With PBEsol, we obtain for AlB2-type TiB₂ a lattice constant a of 3.019 Å, a lattice constant c of 3.186 Å, a density of 4.588 g/cm³, a mean distance to the nearest neighbour of 1.949 Å and a mean distance from Ti to its 12 nearest neighbours of 2.361 Å. Measurements on it find a = 3.032, c = 3.222 Å (hexagonal) and a density of 4.48 g/cm³ (ceramic).
Calculations on monoclinic YScAlInN₄ [Cm, No. 8] (superlattice, 1/1 stacking) with PBEsol (remark: doubtful: it includes the strain energy of another functional's geometry) yield an energy of formation of -1.3 eV/atom.
With HSEsol, we obtain for rutile TiO₂ [P4₂/mnm, No. 136] a calculated band gap of 3.3 eV. As measured, it has a band gap of 3.05 eV (rutile, crystalline).
With HSE06@PBE, we obtain for 3R-MoSe₂ a calculated band gap of 1.1 eV. As measured, MoSe2 (3-layer polytype, R3m) has an optical gap of 1.4 eV (nanostructure, 2 layers, 4 K, photoluminescence).
With WC, we obtain for tetragonal Pb₂HfZrO₆ [P4mm, No. 99] (superlattice, 1/1 stacking) a mean electron mass of 0.32 m_e.
Calculations on tetragonal NiPd [P4/mmm, No. 123] (superlattice, 3/3 stacking) with PBEsol yield a net moment of 0.4 μB/atom.
With PBEsol, we obtain for orthorhombic TaNbAsP [Imm2, No. 44] (superlattice, 3/3 stacking) a density of 9.673 g/cm³, a mean distance to the nearest neighbour of 2.538 Å, a lattice constant a of 3.348 Å, a lattice constant b of 3.399 Å, a lattice constant c of 34.37 Å and a mean distance from Nb to its 6 nearest neighbours of 2.562 Å.
With rev-vdW-DF2, we obtain for a sheet of WO2 (two layers, turned 180°, O over O) an electron affinity of 5.3 eV.
Calculations on hexagonal Ag₃Au₃InSn [P6̄m2, No. 187] (superlattice, 1/1 stacking) with LDA (remark: doubtful: the average over energy may be far from the value at the Fermi level itself, and can even change the other way) yield a density of states within about 0.4 eV of the Fermi level of 0.303 states/eV per atom.
With PBE, we obtain for Ta [Im-3m] a density of states within about 0.4 eV of the Fermi level of 1.315 states/eV per atom, a Drude plasma energy (mean over directions) of 8.740 eV and a resistivity times mean free path, ρλ (mean over directions) of 4.282 10⁻¹⁶ Ω m². In experiments on it, the plasma energy is 6.2 eV.
With HSE06, we obtain for a 2D form of WSSe (remark: doubtful) an electron affinity of 3.1 eV.
With LDA, we obtain for orthorhombic KNaLi₂Te₂ [Pmma, No. 51] (superlattice, 1/1 stacking) a volume of 26 Å³/atom.
With r2SCAN, we obtain for Zr2S3Te [C2] a density of 3.311 g/cm³, a mean distance to the nearest neighbour of 2.469 Å, a lattice constant a of 12.43 Å, a lattice constant b of 6.015 Å, a lattice constant c of 6.149 Å and a β of the conventional cell of 117.6 °.
Calculations on monoclinic Sn₂Ge₂SSeTe₂ [Pm, No. 6] (superlattice, 4/4 stacking) with r2SCAN+rVV10 yield a hole mass (harmonic mean over directions) of 0.183 m_e.
Calculations on wurtzite MgO [P6₃mc, No. 186] with PBE yield a density of 2.756 g/cm³, a mean distance to the nearest neighbour of 1.990 Å, a lattice constant a of 3.312 Å, a lattice constant c of 5.113 Å and a mean distance from Mg to its 4 nearest neighbours of 1.994 Å. Experimentally, MgO (Fm-3m) has a density of 3.579 g/cm³ (single crystal, 298 K).
With PBE0@PBE, we obtain for a sheet of GaTe a calculated smallest direct gap of 3.327 eV.
Calculations on trigonal AlGaSb₂ [P3m1, No. 156] (superlattice, 4/4 stacking) with PBEsol yield a volume of 29 Å³/atom.
With PBEsol, we obtain for orthorhombic SiGe [Pmma, No. 51] (superlattice, 1/1 stacking) a mean distance from Si to its 4 nearest neighbours of 2.380 Å.
With r2SCAN, we obtain for orthorhombic Nb₂AsP [Imm2, No. 44] a calculated band gap of 0.0 eV.
Calculations on NaCl-type BaTe with LDA yield a mean electron mass of 0.35 m_e.
Calculations on tetragonal Zr₂Ta₂C₂PN [P4/mmm, No. 123] (superlattice, 2/2 stacking) with LAK (remark: doubtful: it includes the strain energy of another functional's geometry) yield an energy of formation of -0.7 eV/atom.
With HSE06@PBE, we obtain for a 2D form of InGaS₂ (bilayer, parallel stacking, S over Ga) (remark: doubtful) an electron affinity of 4.0 eV.
With MACE-MPA-0 (machine-learned potential), we obtain for trigonal Cd₂MgZnS₂Se₂ [P3m1, No. 156] (superlattice, 2/2 stacking) an energy of formation of -0.8 eV/atom.
Calculations on monoclinic Pt₂NiPdGe₄ [Pm, No. 6] (superlattice, 1/1 stacking) with optB88-vdW yield a density of states within about 0.4 eV of the Fermi level of 0.333 states/eV per atom.
Calculations on a sheet of BiSbSe3 with rev-vdW-DF2 yield an energy of formation of -0.3 eV/atom.
With PET-OMat-S (machine-learned potential), we obtain for trigonal Ni₂SeS [P3̄m1, No. 164] (superlattice, 2/2 stacking) a bulk modulus of 118 GPa.
Calculations on BaSrZrTiO6 [Pm] (1 + 1 superlattice) with r2SCAN yield an energy of formation of -3.5 eV/atom.
With LDA, we obtain for monoclinic Cd₄SSeTe₂ [Pm, No. 6] (remark: doubtful: it includes the strain energy of another functional's geometry) an energy of formation of -0.4 eV/atom.
Calculations on tetragonal Li₆O₂BrCl [P4/mmm, No. 123] (superlattice, 1/1 stacking) with MACE-MPA-0 (machine-learned potential) yield a bulk modulus of 57 GPa.
Calculations on ZrTi2VGe4 [Pmmm] with PBE yield a density of states within about 0.4 eV of the Fermi level of 0.633 states/eV per atom.
With PET-OMat-S (machine-learned potential), we obtain for tetragonal Fe₄PdPtNi₂ [P4/mmm, No. 123] (superlattice, 1/1 stacking) a volume of 13 Å³/atom.
Calculations on Cd3ZnS2TeSe [Pm] (1 + 1 superlattice) with WC yield a hole mass (harmonic mean over directions) of 0.199 m_e.